C₃H₇MnNO₇ (#19)
functional: r²SCAN+U+rVV10
cell volume per atom: 10.3 Å3/atom
measured: volume 10.78 Å³/atom (293 K, diffraction)

WNi₆Pt₂ (#2)
functional: r2SCAN meta-GGA
cell volume per atom: 12.2 Å3/atom

AgGa₂Te₄ (#111)
functional: r²SCAN+rVV10
cell volume per atom: 30.9 Å3/atom

Ho₃Co₂Zn₄ (#12)
functional: r2SCAN meta-GGA
cell volume per atom: 18.6 Å3/atom